Simulation summary

r²SCAN+U+rVV10 predicts that Y3VO6 [Ia-3] (remark: the magnetic order is undecided) has a largest atomic moment of 1.61 μB, a magnetisation of 0.17 T and a lead of parallel spins over the best other order of 0.0 meV per magnetic atom. r²SCAN+U predicts that iron(II) oxide (FeO) [C2/c] has a largest atomic moment of 3.39 μB, a magnetisation of 0.00 T and a lead of parallel spins over the best other order of -52 meV per magnetic atom. In experiments on FeO (Fm-3m), the ordered moment is 4.03 μB (for Fe, for the composition Fe₀.₉₉O, at 8 K, by neutron diffraction, on a powder). r²SCAN gives TiCo6Ge6 [P6/mmm] (remark: the magnetic order is undecided) a largest atomic moment of 0.57 μB, a magnetisation of 0.00 T, a size of the spin polarisation at Fermi level of 0.00 % and a lead of parallel spins over the best other order of -2 meV per magnetic atom. r²SCAN+U gives CrV(P2O7)2 [P1] (remark: the magnetic order is undecided) a largest atomic moment of 2.41 μB, a magnetisation of 0.14 T and a lead of parallel spins over the best other order of 1 meV per magnetic atom. r²SCAN+U predicts that α-NaFeO2 [R-3m] has a largest atomic moment of 4.03 μB, a magnetisation of 0.00 T and a lead of parallel spins over the best other order of -1 meV per magnetic atom. Measurements on it find a saturation moment per atom of 1.25 μB (in a saturating field, pulsed-field magnetization to 25 T). Measurements on NaFeO2 (β, Pna21) find an ordered moment of 4.2 μB (for Fe, 290 K). r²SCAN+U gives BaPr3Ni2O8 [Amm2] (remark: 4f moments left out; the magnetic order is undecided) a largest atomic moment of 1.53 μB, a magnetisation of 0.19 T and a lead of parallel spins over the best other order of 0.0 meV per magnetic atom. r²SCAN gives W2Mn3Si [P63/mmc] a largest atomic moment of 1.90 μB, a magnetisation of 0.00 T, a size of the spin polarisation at Fermi level of 0.00 % and a lead of parallel spins over the best other order of -23 meV per magnetic atom. r²SCAN gives Sc2Zr3C4 [C2/m] (remark: the magnetic order is undecided) a largest atomic moment of 0.04 μB, a magnetisation of 0.04 T and a size of the spin polarisation at Fermi level of 40 %. r²SCAN predicts that spinel cadmium ferrite [Fd-3m] has a largest atomic moment of 3.91 μB, a magnetisation of 0.00 T and a lead of parallel spins over the best other order of -56 meV per magnetic atom. r²SCAN gives GdNbRu2 [P4/mmm] a largest atomic moment of 7.12 μB, a magnetisation of 1.13 T, a size of the spin polarisation at Fermi level of 31 % and a lead of parallel spins over the best other order of 14 meV per magnetic atom. r²SCAN gives Y3Co2Ge3 [Cmcm] a largest atomic moment of 1.32 μB, a magnetisation of 0.00 T, a size of the spin polarisation at Fermi level of 0.00 % and a lead of parallel spins over the best other order of -5 meV per magnetic atom. r²SCAN gives ruthenium monophosphide (RuP) [Pnma] a largest atomic moment of 0.26 μB, a magnetisation of 0.00 T, a size of the spin polarisation at Fermi level of 0.00 % and a lead of parallel spins over the best other order of -8 meV per magnetic atom. r²SCAN predicts that Mn5Co6As [Cmmm] has a largest atomic moment of 3.19 μB, a magnetisation of 1.85 T, a size of the spin polarisation at Fermi level of 100 % and a lead of parallel spins over the best other order of 67 meV per magnetic atom. r²SCAN+U gives La3VO6 [Cmc21] (remark: the magnetic order is undecided) a largest atomic moment of 1.44 μB, a magnetisation of 0.15 T and a lead of parallel spins over the best other order of 0.0 meV per magnetic atom. r²SCAN gives Fe2Co4GaSi [P4/mmm] a largest atomic moment of 3.04 μB, a magnetisation of 1.44 T, a size of the spin polarisation at Fermi level of 100 % and a lead of parallel spins over the best other order of 268 meV per magnetic atom. r²SCAN gives BaCrF7 [P21/c] (remark: the magnetic order is undecided) a largest atomic moment of 0.84 μB, a magnetisation of 0.08 T and a lead of parallel spins over the best other order of 0.0 meV per magnetic atom. r²SCAN+U gives ordered Ba0.5Ca0.5CuO2 [P4/mmm] a largest atomic moment of 0.54 μB, a magnetisation of 0.00 T and a lead of parallel spins over the best other order of -125 meV per magnetic atom. r²SCAN gives Gd2NiAs2 [P63/mmc] (remark: the magnetic order is undecided) a largest atomic moment of 7.04 μB, a magnetisation of 0.00 T, a size of the spin polarisation at Fermi level of 0.00 % and a lead of parallel spins over the best other order of -2 meV per magnetic atom. HSE predicts that AgSe6Br2 [P-1] (remark: the magnetic order is undecided) has a largest atomic moment of 0.26 μB and a magnetisation of 0.00 T. r²SCAN+U predicts that K2Mn3(HPO3)4 [R-3m] has a largest atomic moment of 4.31 μB, a magnetisation of 0.00 T and a lead of parallel spins over the best other order of -15 meV per magnetic atom. r²SCAN+U predicts that Cu3MgV4O14 [P1] has a largest atomic moment of 0.67 μB, a magnetisation of 0.04 T and a lead of parallel spins over the best other order of -10 meV per magnetic atom. r²SCAN predicts that InWO4 [P2/c] (remark: the magnetic order is undecided) has a largest atomic moment of 0.31 μB, a magnetisation of 0.00 T, a size of the spin polarisation at Fermi level of 0.00 % and a lead of parallel spins over the best other order of -3 meV per magnetic atom. r²SCAN gives Mn4Fe2Ga3 [I4/mmm] a largest atomic moment of 3.66 μB, a magnetisation of 0.00 T, a size of the spin polarisation at Fermi level of 0.00 % and a lead of parallel spins over the best other order of -77 meV per magnetic atom. r²SCAN+U gives infinite-layer SrFeO2 [P4/mmm] a largest atomic moment of 3.38 μB, a magnetisation of 0.00 T and a lead of parallel spins over the best other order of -130 meV per magnetic atom. Experimentally, it has an ordered moment of 3.6 μB (for Fe, at 10 K, by neutron diffraction, on a powder). r²SCAN+U gives BiV5O10 [P1] a largest atomic moment of 1.40 μB, a magnetisation of 0.45 T and a lead of parallel spins over the best other order of 4 meV per magnetic atom. r²SCAN gives Ca2MgIr2 [Immm] (remark: the magnetic order is undecided) a largest atomic moment of 0.27 μB, a magnetisation of 0.06 T, a size of the spin polarisation at Fermi level of 24 % and a lead of parallel spins over the best other order of 1 meV per magnetic atom. r²SCAN predicts that MnNi3Ga [C2/c] has a largest atomic moment of 3.51 μB, a magnetisation of 0.00 T, a size of the spin polarisation at Fermi level of 0.00 % and a lead of parallel spins over the best other order of -7 meV per magnetic atom. r²SCAN+rVV10 predicts that K2MnBr5 [I4mm] has a largest atomic moment of 3.75 μB, a magnetisation of 0.18 T and a lead of parallel spins over the best other order of 18 meV per magnetic atom. r²SCAN predicts that orthorhombic CaVO3 [Pnma] (remark: the magnetic order is undecided) has a largest atomic moment of 0.81 μB, a magnetisation of 0.22 T, a size of the spin polarisation at Fermi level of 100 % and a lead of parallel spins over the best other order of 4 meV per magnetic atom. r²SCAN+U gives MgNi3B4O10 [P1] a largest atomic moment of 1.72 μB, a magnetisation of 0.00 T and a lead of parallel spins over the best other order of -3 meV per magnetic atom. r²SCAN+U predicts that Ce5V2O12 [C2/m] has a largest atomic moment of 1.40 μB, a magnetisation of 0.27 T, a size of the spin polarisation at Fermi level of 100 % and a lead of parallel spins over the best other order of 8 meV per magnetic atom. r²SCAN gives Ce2O2(CN2) [P-3m1] a largest atomic moment of 0.91 μB, a magnetisation of 0.00 T and a lead of parallel spins over the best other order of -3 meV per magnetic atom.